Ga3InSb4 subjected to a strain of −1.2% | golden rule with model ε(q) on k·p from HSE with spin-orbit coupling, exact exchange interpolated by composition | direct electron Auger coefficient Cn (log10) -28.65 cm⁶/s | log10 of the direct Auger recombination coefficient for holes -27.40 cm⁶/s
Si: the Si(001) surface with 1 C, 1 Ge and 1 H added, structure 421e8b | Our DFT code (PBEsol) | E_rel (start = 0) -4.01 eV
KZnSb in P63/mmc, (0001) surface, another cut | r²SCAN+rVV10 (remark: may be polar) | surface energy γ 0.76 J/m^2
cubic MgY2Te4 in No. 227 | an optimally tuned hybrid (PBE-based) | tuned fraction of short-range exact exchange 39.9 % | quadratic spread of the Wannier function used to tune the functional 3.17 Å²
double perovskite WCa3O6 | a hybrid's calculation of manganese's light (HSE06 ΔSCF on r²SCAN+U's structure, scaled to measurement) | photon energy of Mn(II) emission 1.79 eV
monoclinic Zr7Te5 in No. 12 | r²SCAN+rVV10 | volume per atom 27.0 Å3/atom
tetragonal CdCaClF3 in No. 129 | r²SCAN+rVV10 | volume per atom 14.5 Å3/atom
SrLaSbTe in P4/mmm | r²SCAN+rVV10 | theoretical band gap 0.22 eV
NaY2Ru in Fm-3m, (100) surface | r²SCAN+rVV10 | surface energy γ 0.65 J/m^2
orthorhombic Ga3Cu4TlCl16 in No. 21 | r2SCAN | volume per atom 26.0 Å3/atom
Al22Ga10In4N36 containing mercury as an impurity | VASP (PBE+U) | Et − Ev 0.9508 eV | classical barrier for hole capture 0.375 eV | coefficient of radiative electron capture 0.539 10⁻¹³ cm³/s
YScAg2 in Fm-3m, (100) surface | PBE | surface energy γ 1.21 J/m^2
crystal of GaSe grown at anion share 1 and a temperature of 800 °C, with zinc doping of 10^17.55 per cm³ | VASP (PBEsol with hybrid band edges) | log10 p (cm^-3) 15.59 | log10(compensating charge concentration [cm^-3]) 16.86 | dopant chemical potential relative to saturation -0.0565 eV
4H-SiC crystal grown in hydrogen (10^−1 bar, 2200 °C, anion share 0.5) with Al incorporated at 10^18.9 cm⁻³ and then heat-treated at 1200 °C | Our DFT code (r²SCAN) (remark: hydrogen from H2 or its compound with the anion, whichever gives it the lower chemical potential) | log10 p (cm^-3) 18.16 | log10 dopant solubility [cm^-3] 20.58 | dopant chemical potential relative to saturation -1.44 eV
cubic WUO6 in No. 225 | r2SCAN | ρ 6.84 g/cm^3 | cohesive energy Ec 6.52 eV/atom
tetragonal ScRbCl2F2 in No. 123, spin polarisation off | r2SCAN | volume per atom 23.2 Å3/atom
orthorhombic TiP2 in No. 36 | r2SCAN | ρ 3.82 g/cm^3 | energy relative to the most stable decomposition products 111 meV/atom | cohesive energy Ec 4.59 eV/atom | density of states at the Fermi level 0.42 per eV per atom; vs lab value: TiP2 (phase not stated): density = 4.272 g/cm³ (X-ray)
tetragonal TaAu2NaS4 in No. 121 | r²SCAN+rVV10 | ρ 7.00 g/cm^3 | cohesive energy Ec 4.35 eV/atom
rhombohedral PaSm2PO4 in No. 166 | r2SCAN | ρ 8.05 g/cm^3 | energy relative to the most stable decomposition products 40 meV/atom
BaAu in Fm-3m | PBE | volume per atom 37.6 Å3/atom; vs lab value: BaAu (Pnma): volume = 32.83 Å³/atom (diffraction)
tetragonal NpOS in No. 129 | r2SCAN | ΔHf -2.85 eV/atom
3R-CoAgO2 | r2SCAN | elastic shear modulus 58 GPa | modulus of elasticity in tension 158 GPa
tetragonal Mg4PrLa in No. 129 | r2SCAN | ΔHf -0.13 eV/atom
Sn in Al36Ga10B2N48 at +1% strain | VASP (PBEsol, Makov-Payne) | depth of the thermodynamic transition level ε(+/−) -0.0837 eV | energy for optical ionization 0.886 eV
hexagonal W2V3Si3 in No. 193, He in an interstitial position (He_{i}) | r2SCAN | binding energy Eb of one inserted He atom -2.23 eV | relaxation volume Ω_rel of an interstitial helium atom 3.1 Å^3 | net spin moment change of the simulation cell after inserting one helium atom 2.5 μB
trigonal CdAs2O6 in No. 162 | r2SCAN | theoretical band gap 3.07 eV
rhombohedral Ta2Ti2Sr3O12 in No. 155 | r2SCAN | ρ 6.24 g/cm^3 | energy relative to the most stable decomposition products 32 meV/atom | cohesive energy Ec 6.75 eV/atom
hexagonal Sr3Sb2O3 in No. 173 | r2SCAN | ρ 4.81 g/cm^3 | energy relative to the most stable decomposition products 145 meV/atom | cohesive energy Ec 4.46 eV/atom
rhombohedral ordered Sr0.5Ca0.5O in No. 166 | r2SCAN | volume per atom 15.4 Å3/atom
trigonal BiSCl in No. 164 | r²SCAN+rVV10 | magnetic moment per atom 0.00 μB per atom
trigonal AlNaSi3 (0001) in No. 156 | r²SCAN+rVV10 | surface energy γ 0.57 J/m^2
4H polytype of SiC containing 10^18.85 Al dopant atoms/cm³ after growth at 1900 °C in a 10^−1 bar hydrogen ambient with anion share 1 | Our DFT code (r²SCAN) (remark: hydrogen from H2 or its compound with the anion, whichever gives it the lower chemical potential) | log10 p (cm^-3) 18.12 | acceptor ionisation energy 0.160 eV | log10(compensating charge concentration [cm^-3]) 13.02 | dopant chemical potential relative to saturation -1.25 eV